Simulation summary

Calculations on tetragonal CsP4F13 (space group I-4) with DFT-PBE yield a theoretical energy band gap of 4.6 eV.

Calculations on cubic barium zirconate with HSE06@PBE yield a theoretical energy band gap of 5.0 eV. As measured, it has a band gap of 5.3 eV (cubic perovskite).

With DFT-HSE06, we obtain for hexagonal ordered PbS0.25Se0.75 (space group P-6m2) a theoretical energy band gap of 1.7 eV.

With DFT (LDA), we obtain for trigonal Sn3HfSe8 (space group P-3m1) a theoretical energy band gap of 0.0 eV.

Calculations on monoclinic GeSiN2O (space group Cm) ((001)-plane biaxial strain: -1.5%) with DFT-PBEsol yield a theoretical energy band gap of 3.7 eV.

Calculations on monoclinic ordered In0.75Ga0.25N (space group Pm) ((001)-plane biaxial strain: -2%) with PBEsol+D3(BJ) (remark: doubtful: so small a gap may close between the k-points) yield a theoretical energy band gap of 0.1 eV.

With DFT-r2SCAN, we obtain for trigonal ordered In0.75Ga0.25Se0.5S0.5 (space group P3m1) ((0001)-plane biaxial strain: +1.5%) a theoretical energy band gap of 0.7 eV.

With PBE0@PBE, we obtain for rhombohedral zinc metastannate (space group R32) (at a pressure of 5 GPa) a theoretical energy band gap of 3.9 eV. Experimentally, ZnSnO3 (phase not stated) has a band gap of 3.5 eV (1e+20 carriers per cm³).

With PBE+D3(BJ), we obtain for monoclinic Pt2NbSe6 (space group C2/m) (same cell size and shape as NbPt2S6) a theoretical energy band gap of 0.0 eV.

Calculations on tetragonal ordered Rb0.5K0.5NbO3 (space group P4/mmm) (uniaxial [001] strain of +1.6%, laterally clamped) with DFT-r2SCAN yield a theoretical energy band gap of 1.8 eV.

With DFT-r2SCAN, we obtain for rhombohedral GaIn2ScO6 (space group R3) (uniaxial strain ε = +1% along [1-100]) a theoretical energy band gap of 3.1 eV.

Calculations on Ga4Se3Te3 (space group P2/m) with r2SCAN+rVV10 yield a theoretical energy band gap of 0.0 eV.

Calculations on monoclinic Al3YN4 (space group C2/m) with DFT-PBE yield a theoretical energy band gap of 2.0 eV.

Calculations on E-phase NiTiSi ((001) biaxial strain, ε∥ = +3%, ε⊥ = 0) with WC yield a theoretical energy band gap of 0.0 eV.

With GW (G0W0 from PBE), we obtain for zinc blende silicon carbide (at a pressure of 10 GPa) a theoretical energy band gap of 2.2 eV. As measured, SiC (3C, F-43m) at ambient pressure has a band gap of 2.4 eV (300 K).

With DFT-HSE06, we obtain for Bi2RuFeO6 (space group P4/mmm) a theoretical energy band gap of 0.0 eV.

With HSE06@PBE, we obtain for monoclinic ordered Mg0.5Cd0.25Zn0.25S (space group Pm) ((010)-plane biaxial strain: +1.5%) a theoretical energy band gap of 3.0 eV.

Calculations on monoclinic Ni3RuGe3Si (space group Pm) ((001)-plane biaxial strain: +1.2%) with DFT-PBE yield a theoretical energy band gap of 0.0 eV.

With DFT-PBE, we obtain for Ca2RuSnO6 (space group I4/m) (remark: not the ground state) a theoretical energy band gap of 0.0 eV.

With WC, we obtain for monoclinic ordered Sn0.5Ge0.5Se0.25S0.5Te0.25 (space group Pm) (Pm-ordered, unlike-pair fraction 22%) a theoretical energy band gap of 0.2 eV.

Calculations on LiGaMo2O8 (space group P-1) with DFT-HSE06 yield a theoretical energy band gap of 5.0 eV.

Calculations on skutterudite iridium triantimonide with DFT-HSE06 yield a theoretical energy band gap of 0.7 eV.

Calculations on ferroelectric orthorhombic zirconia ((001) biaxial strain, ε∥ = -1.5%, ε⊥ = 0) with PBE0@PBE yield a theoretical energy band gap of 6.7 eV. Experimentally, unstrained ZrO2 (P21/c) has a band gap of 5.3 eV.

Calculations on monoclinic ordered Sn0.5Ge0.5O2 (space group P21/c) ((001)-plane biaxial strain: -0.8%) with HSE06@PBE yield a theoretical energy band gap of 2.7 eV.

With B3LYP, we obtain for cubic perovskite barium titanate ((001)-plane biaxial strain: +2%) a theoretical energy band gap of 3.2 eV. Experimentally, unstrained BaTiO3 (Pm-3m) has a band gap of 3.41 eV (thermal gap from high-temperature equilibrium conductivity (above 600 C), conductivity minimum vs PO2).

With SCAN, we obtain for a sheet of tungsten ditelluride (+0.75% equibiaxial in-plane strain) a theoretical energy band gap of 1.1 eV.

Calculations on a sheet of PtSSe with HSE06@PBE yield a theoretical energy band gap of 2.2 eV.

With DFT-PBE, we obtain for Mo3W5N8 (space group P-3m1) a theoretical energy band gap of 0.0 eV.

With DFT-PBE, we obtain for YPt3 (space group Pm-3m) (on the lattice of ScPt3) a theoretical energy band gap of 0.0 eV.

Calculations on orthorhombic tantalum pentoxide (space group Pmm2) ((001)-plane biaxial strain: -2%) with DFT-PBEsol yield a theoretical energy band gap of 1.9 eV. Experimentally, unstrained Ta2O5 (orthorhombic) has a band gap of 4.1 eV.

With r2SCAN+D3(BJ), we obtain for a sheet of Sb2STe2 (+0.75% equibiaxial in-plane strain) a theoretical energy band gap of 0.9 eV.

With DFT-PBEsol, we obtain for rhombohedral GaY4N5 (space group R3m) a theoretical energy band gap of 0.9 eV.